Hf1 Na1 Se2 (space group No. 166)
functional: r2SCAN+rVV10
formation energy: -1.45 eV per atom

Ba1 N1 Ni1 (space group No. 131)
functional: r2SCAN+rVV10, from the optical spectrum
plasma energy of the free electrons: 3.46 eV

CuPt-ordered InSb₀.₅As₀.₅
functional: PBEsol, fully quasi-harmonic
mean linear thermal expansion at 300 K in the full quasi-harmonic approximation by PBEsol: 5.6 10⁻⁶/K

N2 Na1 Nb1 (space group No. 166)
functional: r2SCANh
volume: 11.8 Å³ per atom

Ag1 Al1 As2 Cs2 (space group No. 72)
functional: r2SCAN
density: 5.14 g/cm³
energy above competing phases: 40 meV/atom
cohesive energy: 2.82 eV/atom

Br1 I1 Tl1 (space group No. 139)
functional: r2SCAN+rVV10
width of the clear window above the lowest plasmon: 1.07 eV
width of the hyperbolic range of photon energy: 2.15 eV
chroma C*: 71
lightness L*: 77
redness a*: -6
yellowness b*: 70

RaBaS2 (space group R-3m)
functional: HSE06
volume: 34.4 Å³ per atom

rock-salt PbS
functional: r2SCAN+rVV10
formation energy: -0.67 eV per atom
measured: formation enthalpy = -100.4 kJ/mol, or -0.5203 eV/atom (298 K)

cotunnite-type PbBr₂ (space group No. 62), temperature: 600, bands: hse06, doping: 20
functional: Boltzmann transport at a constant relaxation time (r2SCAN's bands fitted to HSE06's, with spin-orbit coupling)
Seebeck coefficient with 10²⁰ holes per cm³ at 600 K from the bands alone: 422 μV/K
conductivity mass with 10²⁰ holes per cm³ at 600 K: 4.08 mₑ
complexity factor with 10²⁰ holes per cm³ at 600 K: 1.9
peak power factor with holes at 600 K for 10 fs: 33.4 μW/(cm K²)
peak power factor with holes at 600 K for 10 fs along the best axis: 46.4 μW/(cm K²)
ratio of the best axis's peak power factor with holes at 600 K to the worst axis's at that doping: 1.8

MAX-phase Ti₂GaN
functional: r2SCAN+rVV10
share of sunlight that a flat surface absorbs: 45 %
plasmonic quality −ε1/ε2 at 1064 nm: 0.00
reflectance at 1064 nm: 58 %
transmittance of daylight through a film 10 nm thick: 19 %
contrast of the reflectance between polarisations at 1064 nm: 3 points
ratio of the second-greatest to the greatest of the three principal plasma energies: 1

matlockite-type BaBrF
functional: G0W0 from r2SCAN
least direct gap by G0W0 from r2SCAN: 7.78 eV
excess of the least direct gap over the band gap by G0W0 from r2SCAN: 0.00 eV
measured: band gap = 8.3 eV (excitation spectrum threshold)

Na5 O16 Pr1 W4 (space group No. 88)
functional: r2SCAN
remark: 4f moments left out
magnetic moment: 0.00 μB per atom

Pb1 S3 Te1 (space group No. 19)
functional: r2SCAN
magnetic moment: 0.00 μB per atom

Hf1 Rh2 Zn1 (space group No. 225)
functional: r2SCAN
bulk modulus: 201 GPa

F2 O3 Ti2 (space group No. 65)
functional: vdW-DF3-opt2
calculated band gap: 2.60 eV

S2 Sn1 Sr1 (space group No. 6)
functional: r2SCAN+rVV10
density: 4.46 g/cm³
energy above competing phases: 17 meV/atom
cohesive energy: 4.39 eV/atom

Na1 O2 Rh1 (space group No. 186), temperature: 300
functional: PBEsol
lattice thermal conductivity in its best direction at 300 K by the Boltzmann equation in PBEsol: 36.29 W/(m K)
lattice thermal conductivity in PBEsol at 300 K in the worst direction: 5.90 W/(m K)
ratio of the lattice thermal conductivity in PBEsol at 300 K in the best direction to that in the worst: 6.2
mean lattice thermal conductivity with one isotope of each element at 300 K by the Boltzmann equation in PBEsol: 26.19 W/(m K)
mean width of the phonons, as a share of their frequency, at 300 K by the Boltzmann equation in PBEsol: 0.9 %
free path beyond which half of the heat is carried at 300 K by the Boltzmann equation in PBEsol: 32.6 nm

Pb1 S2 Sr1 (space group No. 141)
functional: an optimally tuned hybrid (PBE-based)
tuned share of exact exchange at short range: 24.6 %
spread of the Wannier function that it's tuned on: 4.85 Å²

Zr₂TlC MAX phase
functional: r2SCAN
formation energy: -0.75 eV per atom

Br4 Gd2 O2 Sn1 (space group No. 44)
functional: r2SCAN+rVV10
magnetic moment: 0.00 μB per atom

Be3 Ni2 Y1 (space group No. 191)
functional: r2SCAN+rVV10
calculated band gap: 0.00 eV

RbTlI3Br (space group I4mm)
functional: r2SCAN
electronic permittivity: 4.61
lowest optical vibration at Γ: 17 cm⁻¹
highest vibration at Γ, with the longitudinal shift: 168 cm⁻¹

Rb3As2Cl9 (space group P-3m1)
functional: r2SCAN+rVV10
formation energy: -1.55 eV per atom

B2 Be1 O5 Pb1 (space group No. 14)
functional: r2SCAN
formation energy: -2.44 eV per atom